DFT results

hybrid DFT (HSE06) run on CdRhIrTi (space group F-43m) finished: average volume per atom = 15 Å^3/atom
DFT (r2SCAN) run on Al2Ru (space group I4/mmm), -1% uniaxial deformation along [110] finished: average volume per atom = 14 Å^3/atom
r2SCAN+D3(BJ)+SOC run on S2As2O9 (space group P21/c), at a pressure of 1 GPa finished: average volume per atom = 13 Å^3/atom [measured: S2As2O9 (P21/c) at ambient pressure: volume 14.13 Å³/atom (diffraction)]
DFT-PBEsol run on Zr6Si2BC (space group C2/m) finished: average volume per atom = 17 Å^3/atom
DFT-PBEsol run on Mo2W3Ta3 (space group Cmm2) finished: average volume per atom = 16 Å^3/atom
PET-MAD-S 1.6 (machine-learned potential) run on VMo2WO8 (space group P2/m) finished: average volume per atom = 11 Å^3/atom
rev-vdW-DF2 run on ordered CuS0.25Te0.75 (space group P4mm) finished: average volume per atom = 21 Å^3/atom
hybrid DFT (HSE06) run on half-Heusler NiErSb finished: average volume per atom = 21 Å^3/atom [measured: volume 20.55 Å³/atom (diffraction)]
HISS run on GaNi3 (space group I4/mmm), -0.75% uniaxial deformation along [110] finished: average volume per atom = 11 Å^3/atom
OFR2 run on WNb2TaC4 (space group R3m) finished: average volume per atom = 11 Å^3/atom
DFT-PBEsol run on R-niobia finished: average volume per atom = 14 Å^3/atom [measured: volume 14.64 Å³/atom (diffraction)]
DFT-PBEsol run on InSc3La4O12 (space group P-1) finished: average volume per atom = 13 Å^3/atom